Calculations on Sn2CdO2Cl2 [C2/m] with rVV10 yield a theoretical electronic band gap of 1.9 eV.
With PBEsol+DMFT, we obtain for Rh₂MgCa₂ [Immm] a largest lasting magnetic moment of any d shell in the paramagnetic regime of 0.038 μ_B, a largest instantaneous d-electron local moment of 0.939 μ_B and a ratio of the quasiparticle effective mass to the band mass of 1.073.
With PET-OMAD-S (machine-learned potential), we obtain for V₂MgS₄O₂ [Cm] a Voigt–Reuss–Hill shear modulus of 12.99 GPa, an E_VRH of 32.23 GPa, an ω_max(Γ) of the simulation cell of 771.5 cm-1, a Poisson's ratio (Voigt–Reuss–Hill average) of 0.241, a polycrystalline longitudinal elastic wave velocity vl of 3.676 km/s and a shear sound speed (polycrystalline) of 2.148 km/s.
With PBEsol, we obtain for Ti2Mo2CN [Imm2] an average DOS within approximately ±0.2 eV of the Fermi level of 0.741 states/eV per atom, a Voigt–Reuss–Hill shear modulus of 100.8 GPa, an E_VRH of 261.4 GPa, a direction-averaged ωp of 4.080 eV, a product of resistivity and electron mean free path, averaged over directions of 10.05 10⁻¹⁶ Ω m² and a Poisson's ratio (Voigt–Reuss–Hill average) of 0.297.
Calculations on Mo₃V₂ [R3̄m] with LDA yield an average DOS within approximately ±0.2 eV of the Fermi level of 0.622 states/eV per atom.
With PET-OMat-S (machine-learned potential), we obtain for Sc₂SiGeO₇ [Cm] (-0.75% biaxial strain in the (001) plane) a volume of 12 Å3/atom.
With r²SCAN, we obtain for WNbMoAl [P4mm] (on the lattice of TiNbMoAl) (remark: doubtful) a ρ(300 K) of 94 μΩ cm.
Calculations on BaSi₂ [P4₃32] (+1% biaxial strain in the (111) plane) with HISS yield a theoretical lowest direct bandgap of 0.508 eV, an E_strained − E_unstrained of 2.249 meV/atom and an average of the two in-plane principal stresses (tension taken as positive) of 1.409 GPa. Experiment gives BaSi2 (Pnma) a smallest direct gap of 1.39 eV (film, 500 nm, 295 K, direct absorption edge from photocurrent spectrum).
Calculations on Al₂Cd₃MgCa₆ [I4mm] with SOGGA yield a volume of 26 Å3/atom.
Calculations on L10 RhV with r2SCAN+rVV10 yield an average DOS within approximately ±0.2 eV of the Fermi level of 1.027 states/eV per atom and a ⟨vF⟩ of 4.585 10⁵ m/s.
With LDA, we obtain for Mg2SSe [P-4m2] (+2.4% uniaxial strain along [001]) a volume of 24 Å3/atom.
With WC, we obtain for B20 CoSi [P2₁3] (+1.5% uniaxial strain along [111]) a volume of 11 Å3/atom.
Calculations on zinc blende BeO (+1% biaxial strain in the (110) plane) with HSE06 yield a theoretical lowest direct bandgap of 9.242 eV. Experiment gives unstrained BeO (P63mc) a band gap of 10.6 eV.
With MACE-MPA-0 (machine-learned potential), we obtain for RhInTe₂ [R3̄m] an elastic constant C11 of 41.62 GPa, an elastic constant C12 of 25.70 GPa, an elastic constant C13 of 23.08 GPa, an elastic constant C33 of 65.30 GPa and an elastic constant C44 of -0.49 GPa.
Calculations on LiAsN₂ [I4̄2d] with SOGGA11 yield a mean electronic dielectric constant ε∞ of 4.981, a n∞ (orientational average) of 2.232 and a birefringence (ne − no) of 0.101.
With PET-OMAD-S (machine-learned potential), we obtain for RbLiCaTe2 [I-4m2] a Voigt–Reuss–Hill shear modulus of 5.32 GPa, an E_VRH of 14.21 GPa, an elastic constant C11 of 29.27 GPa, an elastic constant C12 of 8.99 GPa, an elastic constant C13 of 7.27 GPa and an elastic constant C33 of 24.23 GPa.
Calculations on AlGa₂InO₆ [R3̄] (+1.5% biaxial strain in the (0001) plane, other dimensions held) with PBEsol (remark: without LO-TO splitting) yield a top zone-centre optical mode of 644 cm-1.
With GW (G0W0@r2SCAN), we obtain for AlGaMgSeSTe₂ [P1] (+1.5% biaxial strain in the (010) plane, other dimensions held) a theoretical electronic band gap of 3.1 eV.
With HSE06, we obtain for Rb5AuO2Te [P4/mmm] (on the lattice of Rb5AgO2Te) a softest optical mode frequency at q = 0 (negative if unstable) of 43.38 cm-1.
Calculations on Li3InMn4Sn4 [I4mm] with PBEsol+DMFT yield a largest lasting magnetic moment of any d shell in the paramagnetic regime of 3.564 μ_B and a largest instantaneous d-electron local moment of 3.701 μ_B.
With LDA, we obtain for Hf₂C [P4₂/mnm] an average DOS within approximately ±0.2 eV of the Fermi level of 0.609 states/eV per atom.
Calculations on Ag2H6As2IBr [Pm] with PBEsol yield a θD^el of 122.4 K.
With HSE06, we obtain for FeN [I4/mmm] a net spin moment of 0.0 Bohr magnetons per atom.
With HSE06, we obtain for MgInPd₂ [Fm3̄m] a theoretical electronic band gap of 0.0 eV.